Within r2SCAN, the (001) surface of TlCl [Fm-3m, #225] (thickness t = 12.7 Å) is found to have an E_surf of 0.07 J m-2.
Within r2SCAN+rVV10, MoZnF6 [R-3, #148] is found to have a largest atomic spin magnetic moment of 1.281 Bohr magnetons.
Sb_S (site 1 of 6) in VWS3Se [P3m1, #156] (1-in-18 replacement) was studied in r2SCAN+D3(BJ), where its length of lattice vector a equals 3.209 Å, its length of lattice vector c equals 25.05 Å, its ⟨d⟩ from the doped site to its 3 NNs equals 2.770 Å and its volume change per atom equals 1.684 %.
Within optPBE-vdW, a Re atom occupying a Sn lattice site in RhSn2 [No. 140] (substitution level 1/16) (remark: doubtful: it includes the strain energy of another functional's geometry) is found to have a substitutional energy of 2.95 eV.
Within PET-MAD-S 1.6 (machine-learned potential), TaHfGe [P4/nmm, #129] (remark: without LO-TO splitting) is found to have an ω_max(Γ) of 233 cm⁻¹.
famatinite-type Cu3AsSe4 was studied in HSE06, where its D(E) averaged from about 0.4 eV below to about 0.4 eV above EF equals 0.116 states/eV per atom.
SnAg2PdMg4 [R-3m, #166] was studied in r2SCAN, where its D(E) averaged from about 0.4 eV below to about 0.4 eV above EF equals 0.265 states/eV per atom.
A neutral Ag-on-Se antisite in AgGaSe2 [P-4m2] (32-atom cell, from the pure elements) was studied in LDA (remark: doubtful: it includes the strain energy of another functional's geometry), where its E_f equals 2.52 eV.
PbHg2Cu4GeS6Se2 [Cm, #8] was studied in r2SCAN, where its ρ equals 6.105 g/cc, its average nearest-neighbor distance equals 2.346 Å, its length of lattice vector a equals 10.99 Å, its cell parameter along the b axis equals 7.974 Å, its length of lattice vector c equals 7.976 Å and its ∠(a, c) of the conventional cell equals 90.33 °.
monoclinic NbLaO4 was studied in DD-r2SCANH, where its theoretical widest DOS gap near the Fermi level EF equals 6.385 eV and its theoretical ε(lowest unoccupied) − ε(highest occupied) equals 6.385 eV. When it is measured, the optical gap is 4.35 eV (from a fit that allows for excitons, at an unstated temperature, by diffuse reflectance, on a powder).
Te substituting for Se (next to 2 Pt and 1 Zr) in HfZr2PtSe8 [P2/m] (1 in 16) was studied in LDA (remark: doubtful: it includes the strain energy of another functional's geometry), where its substitutional energy equals 0.43 eV.
Within SG4, Al substituting for Ga in α-AgGaO2 [R-3m] (1 in 13) (remark: doubtful: it includes the strain energy of another functional's geometry) is found to have a substitutional energy of -2.74 eV.